Calculated properties

La3Y3InGa2Ge3 [C2] / DFT (LDA) / volume per atom 24.7 A^3/atom
Pd2AuZn3 [P4/mmm] / DFT-PBEsol / volume per atom 14.3 A^3/atom
Sc2GeSe4 [R-3m] / r²SCAN+D3(BJ) / volume per atom 25.5 A^3/atom
KIO3 [R3c] / DFT-PBEsol / volume per atom 17.2 A^3/atom [measured: KIO3 (P1): volume = 17.78 Å³/atom (diffraction)]
CsRbTl2Hg2S4 [P2], +1% biaxial strain in the (001) plane / PET-OMat-S (machine-learned potential) / volume per atom 39.4 A^3/atom
VZrCN [R3m] / MS1 / volume per atom 10.6 A^3/atom
Pb2HfTiO6 [Imm2] / MS0 / volume per atom 14.2 A^3/atom
LaPtSb [F-43m] / DFT-PBEsol / volume per atom 25.8 A^3/atom
Ti3TaAl4 [C2/m] / BEEF-vdW / volume per atom 16.3 A^3/atom
BaLa2Cd [P4mm] / WC / volume per atom 35.3 A^3/atom
LaAgSi [I41md], -1.2% biaxial strain in the (001) plane / PET-MAD-S 1.6 (machine-learned potential) / volume per atom 23.3 A^3/atom
Ir4Sb3AsTe4 [Cm] / DFT-PBEsol / volume per atom 22.2 A^3/atom
Lu2Zn2AsSbO2 [P4mm] / PET-MAD-S 1.6 (machine-learned potential) / volume per atom 17.6 A^3/atom
Ti2CSi [Pmc21] / DFT-r2SCAN / volume per atom 11.8 A^3/atom
4H-Ge, -0.8% strain applied along the [11-20] axis / SG4 / volume per atom 22.5 A^3/atom [measured: unstrained Ge (Fd-3m): volume = 22.64 Å³/atom (298 K, diffraction)]
InGa2NAs2 [Imm2] / DFT-r2SCAN / volume per atom 20.0 A^3/atom
Sr2SnI6 [C2/m], (001) biaxial strain, ε = +1.5% / rVV10 / volume per atom 44.7 A^3/atom
Ba4Sn2SeS7 [P1] / DFT-r2SCAN / volume per atom 30.8 A^3/atom
Zn2SbTe [Amm2] / OFR2 / volume per atom 22.7 A^3/atom
Sr2SBr2 [R-3m] / PET-OMAD-S+D3(BJ) (machine-learned potential) / volume per atom 30.1 A^3/atom
hexagonal Na3Sb / WC / volume per atom 29.3 A^3/atom [measured: volume = 29.48 Å³/atom (diffraction)]
SrCa2Ga [P4mm] / optPBE-vdW / volume per atom 35.5 A^3/atom
Nb6Pt3CuNi2 [C2/m], at 5 GPa / DFT-r2SCAN / volume per atom 14.9 A^3/atom
CsNa2Au3 [P4/mmm] / PET-OMat-S (machine-learned potential) / volume per atom 27.7 A^3/atom
Al2PSb [C2/m] / DFT-PBEsol / volume per atom 19.3 A^3/atom
Ru2Pt [P63/mmc] / OFR2 / volume per atom 14.0 A^3/atom
Hf3C2N [P-3m1] / vdW-DF-C09 / volume per atom 12.1 A^3/atom
alpha-Ti [P63/mmc], +0.5% biaxial strain in the (10-10) plane / spline MEAM (force field) / volume per atom 17.5 A^3/atom [measured: unstrained Ti (P63/mmc): volume = 17.64 Å³/atom (diffraction)]
Nb2V3Fe [R-3m], +1.5% biaxial strain in the (0001) plane / SevenNet-l3i5 (machine-learned potential) / volume per atom 14.7 A^3/atom
Ag3Au5 [Amm2] / DFT-PBEsol / volume per atom 16.9 A^3/atom
CdZnSSe [Pmm2], +2.4% biaxial strain in the (001) plane / DFT-r2SCAN / volume per atom 24.3 A^3/atom
Zn3In2O6 [R3m], (0001) biaxial strain, ε = +3% / DFT (LDA) / volume per atom 12.8 A^3/atom